{"compound": "Al3As2P", "space_group": "C222, orthorhombic", "method": "GGA-PBE", "cell volume per atom [Å^3/atom]": 22.7}
{"compound": "MnNiO6Sr2", "space_group": "P4/mmm, tetragonal", "method": "SevenNet-l3i5 (machine-learned potential)", "bulk modulus B0 [GPa]": 116}
{"compound": "As4CMoW4", "space_group": "P3m1, trigonal", "system": "biaxially strained by -2.25% in the (11-20) plane", "method": "PET-MAD-S 1.6 (machine-learned potential)", "strain energy [meV per atom]": 18.84, "mean in-plane stress σ∥ (positive = tensile) [GPa]": -8.969}
{"compound": "O6Pb2SnZr", "space_group": "Pmm2, orthorhombic", "method": "GGA-PBEsol", "harmonic mean of the directional hole effective masses [mₑ]": 0.617}
{"compound": "La2NiLiSb4", "space_group": "P-4m2", "system": "+2% biaxial strain in the (100) plane", "method": "MACE-MPA-0 (machine-learned potential)", "strain energy [meV per atom]": 6.655, "mean in-plane stress σ∥ (positive = tensile) [GPa]": 2.039}
{"compound": "21R-silicon carbide", "system": "biaxially strained by +3.6% in the (0001) plane, cell otherwise fixed", "method": "EDIP (force field)", "strain energy [meV per atom]": 46.63, "mean in-plane stress σ∥ (positive = tensile) [GPa]": 19.18}
{"compound": "MoSe4W", "space_group": "P-6m2, hexagonal", "system": "biaxially strained by -1.2% in the (0001) plane", "method": "GW (G₀W₀@PBE)", "remark": "doubtful", "calculated Eg^dir [eV]": 1.796, "experiment": "unstrained MoSe4W (alloy, P63/mmc): smallest direct gap 1.6 eV (80 K, reflectance)"}
{"compound": "CrN2Nb", "space_group": "Pmm2, orthorhombic", "method": "GGA-PBE", "cell volume per atom [Å^3/atom]": 9.6}
{"compound": "Mo2SSe2Te", "space_group": "Cm, monoclinic", "system": "+1.2% [001] uniaxial strain", "method": "PBE+D3(BJ)", "me* [mₑ]": 0.66}
{"compound": "Al3La2O9Ti", "space_group": "Cmmm, orthorhombic", "method": "GGA-PBE", "cell volume per atom [Å^3/atom]": 10.6}
{"compound": "SrCaTe2", "space_group": "R-3m", "method": "HSE06@PBE", "calculated Eg^dir [eV]": 3.299}
{"compound": "GeHf3O8", "space_group": "Amm2, orthorhombic", "method": "HSEsol", "calculated Eg^dir [eV]": 3.786}
{"compound": "Cu4In3Sn", "space_group": "Pmm2", "system": "-1% uniaxial strain along [100]", "method": "GGA-PBEsol", "cell volume per atom [Å^3/atom]": 17.6}
{"compound": "AsB2N", "space_group": "P-6m2, hexagonal", "method": "LDA", "calculated bandgap energy [eV]": 0.30}
{"compound": "rutile hafnium dioxide", "method": "MS2", "remark": "doubtful: it includes the strain energy of another functional's geometry", "energy difference ΔE with respect to the P21/c phase [meV per atom]": 51.76}
{"compound": "Li2Te2V", "space_group": "P-4m2, tetragonal", "method": "r²SCAN", "remark": "doubtful: it includes the strain energy of another functional's geometry", "ΔEf [eV atom⁻¹]": -0.77}
{"compound": "InGaAl3P5", "space_group": "Imm2", "method": "PET-MAD-S 1.6 (machine-learned potential)", "ΔEf [eV atom⁻¹]": -0.61}
{"compound": "HfN7Ti4V2", "space_group": "R3m, rhombohedral", "system": "biaxially strained by -2.25% in the (0001) plane, cell otherwise fixed", "method": "PET-OMat-S (machine-learned potential)", "strain energy [meV per atom]": 19.68, "mean in-plane stress σ∥ (positive = tensile) [GPa]": -15.20}
{"compound": "gallium(III) arsenide (GaAs)", "method": "GGA-PBEsol", "bulk modulus B0 [GPa]": 71, "experiment": "bulk modulus 75.4 GPa (298 K, adiabatic)"}
{"compound": "BiMnS3", "space_group": "C2/m, monoclinic", "system": "biaxially strained by +2.25% in the (010) plane, cell otherwise fixed", "method": "LDA", "highest spin magnetic moment among all atomic sites [μB]": 2.979}
{"compound": "CsSrCl3", "space_group": "Cm", "system": "+1.5% uniaxial strain along [100], other dimensions held", "method": "optB88-vdW", "remark": "doubtful", "me* [mₑ]": 0.41}
{"compound": "Co2Ir", "space_group": "P-3m1, trigonal", "method": "GGA-PBEsol", "remark": "not the ground state", "C12 [GPa]": 189.4, "C13 [GPa]": 126.1, "C33 [GPa]": 463.2, "C44 [GPa]": 119.7, "highest spin magnetic moment among all atomic sites [μB]": 1.620, "Poisson's ratio νH in the Hill approximation": 0.269}
{"compound": "Al2O5Sn", "space_group": "P-1, triclinic", "system": "biaxially strained by +1.6% in the (001) plane", "method": "SevenNet-l3i5 (machine-learned potential)", "strain energy [meV per atom]": 3.604, "mean in-plane stress σ∥ (positive = tensile) [GPa]": 3.238}
{"compound": "Ga4SSe3", "space_group": "P3m1, trigonal", "method": "SevenNet-l3i5+D3(BJ) (machine-learned potential)", "cell volume per atom [Å^3/atom]": 23.9}